When ordered Zr0.5Hf0.5S1.5Te0.5 (P3m1) (-0.5% (0001) biaxial strain) is calculated with rVV10, the lowest optical phonon frequency at Γ (imaginary shown as negative) is 17.72 cm⁻¹.
We ran r2SCAN+SOC on CaZnAuAl (Cmc21) and found that its ΔHf is -0.57 eV per atom.
We ran r2SCAN+D3(BJ)-ATM on ordered Zr0.5Ti0.5O2 (I-4m2) (remark: without LO-TO splitting) and found that its highest-frequency Γ mode without LO–TO splitting is 668 cm⁻¹. In experiments on Zr0.5Ti0.5O2 (alloy, Pbcn), the highest zone-centre phonon is 799 cm⁻¹ (Raman spectroscopy).
We ran DFT-HSE06 on ordered LaP0.25As0.25Sb0.5 (P2/m) (ε_[001] = -1%, uniaxial) and found that its computed band gap is 0.00 eV.
We ran HSE12 on MoSi2-type Au2Al (I4/mmm) (+1% biaxial strain in the (001) plane, other dimensions held) and found that its lowest optical phonon frequency at Γ (imaginary shown as negative) is 83.86 cm⁻¹.
When CdSe (R3m) (-2% uniaxial strain along [1-100]) is calculated with Stillinger-Weber (force field), the volume per atom is 27.4 Å³/atom. When unstrained CdSe (P63mc) is measured, the volume is 28.05 Å³/atom (diffraction).
When In3Al3P5Bi (Cm) is calculated with MS-PBEl (remark: doubtful: it includes the strain energy of another functional's geometry), the ΔHf is -0.30 eV per atom.
We ran GW (G0W0 from PBEsol) on Cd3ZnSe4 (P-4m2) and found that its computed direct gap Eg,dir is 1.308 eV.
When Cu2ZnIn2Se4S (Cm) is calculated with SevenNet-0 (machine-learned potential), the bulk modulus K is 51 GPa.
We ran Tersoff (force field) on ordered Ge0.25Si0.75 (P-4m2) (-0.75% (001) biaxial strain) and found that its total energy per atom referenced to zero strain is 1.077 meV/atom and its mean in-plane stress (negative in compression) is -1.119 GPa.
When In3AlP4 (Pm) is calculated with rMS-RPBEl, the volume per atom is 24.8 Å³/atom.
We ran SevenNet-0 (machine-learned potential) on LiCa4Al3N6 (Im-3m) and found that its volume per atom is 16.1 Å³/atom.
When Ca2SF2 (P-3m1) (+3% shear strain between [0001] and [1-100]) is calculated with vdW-DF2 (remark: without LO-TO splitting), the highest-frequency Γ mode without LO–TO splitting is 320 cm⁻¹.
When CaPdAuGa2 (I-4m2) is calculated with DFT (LDA), the N(E) within ~0.2 eV of EF is 0.472 states/eV per atom.
We ran DFT-PBEsol on Ru2CuAl3 (P3m1) (same cell size and shape as Ag2CuAl3) and found that its ρ(300 K) is 90.6 μΩ-cm.
We ran DFT-PBEsol on ordered Mg0.25Cd0.75Te (R3m) and found that its lowest optical phonon frequency at Γ (imaginary shown as negative) is 23.28 cm⁻¹.
When SrCO3 (R3m) (+2% uniaxial strain along [1-100]) is calculated with BEEF-vdW, the volume per atom is 13.8 Å³/atom. In the lab, unstrained SrCO3 (Pnma) shows a volume of 12.95 Å³/atom (diffraction).
When rhombohedral Se (R-3) (at 2 GPa) is calculated with HSE06+D3, the volumetric strain is -14.98 %.
When ordered PbSe0.8Te0.2 (C2/m) (ε_[001] = +0.75%, uniaxial) is calculated with r2SCAN+rVV10, the computed band gap is 0.66 eV.
We ran DFT (LDA) on NaNO2 (Imm2) and found that its volume per atom is 12.0 Å³/atom. When it is measured, the volume is 13.00 Å³/atom (30 K, diffraction).
We ran mBJ on Cd2Mg4SOTe4 (C2) (remark: doubtful) and found that its harmonic average of the effective mass of holes over crystal directions is 0.541 mₑ.
We ran DFT-HSE06 on CaMg2P2 (P-3m1) and found that its computed direct gap Eg,dir is 3.209 eV.
When FeB-type TiSi is calculated with DFT-r2SCAN, the volume per atom is 14.7 Å³/atom.
When ordered In0.2Al0.8Sb (Imm2) is calculated with DFT-PBEsol (remark: without LO-TO splitting), the highest-frequency Γ mode without LO–TO splitting is 316 cm⁻¹.
We ran r2SCAN+SOC on Ti2VB2 (P4/mbm) and found that its ΔHf is -0.68 eV per atom.
We ran DFT-r2SCAN on B2PAs (P-4m2) (at 4 GPa) and found that its a-axis length is 3.266 Å, its length of lattice vector c is 4.624 Å, its crystal density is 4.293 g/cc, its average nearest-neighbor distance ⟨dNN⟩ is 1.985 Å, its minimum distance from B to its nearest neighbors is 1.968 Å and its maximum first-shell bond length around boron is 2.035 Å.
We ran PET-OMat-S (machine-learned potential) on In3Al4P4As3 (R3m) (at p = 3 GPa) (remark: without LO-TO splitting) and found that its highest-frequency Γ mode without LO–TO splitting is 453 cm⁻¹.
When Tl2AsPF8 (C2) is calculated with rev-vdW-DF2 (remark: doubtful: it includes the strain energy of another functional's geometry), the ΔHf is -2.12 eV per atom.
We ran DFT-HSE06 on ordered Si0.125Ge0.875 (P-4m2) (at p = 8 GPa) and found that its lowest optical phonon frequency at Γ (imaginary shown as negative) is 68.70 cm⁻¹.
We ran DFT-r2SCAN on delta-WN and found that its volume per atom is 10.2 Å³/atom. Measurements on WN (P-6m2) find a volume of 10.23 Å³/atom (diffraction).
We ran DFT-r2SCAN on ZrNi2Si2 (I4/mmm) (+0.75% uniaxial strain along [001]) and found that its volume per atom is 13.6 Å³/atom. Measurements on unstrained ZrNi2Si2 (I4/mmm) find a volume of 13.61 Å³/atom (diffraction).
When Zr3SnH (Pm-3m) is calculated with DFT-PBEsol, the volume per atom is 17.4 Å³/atom.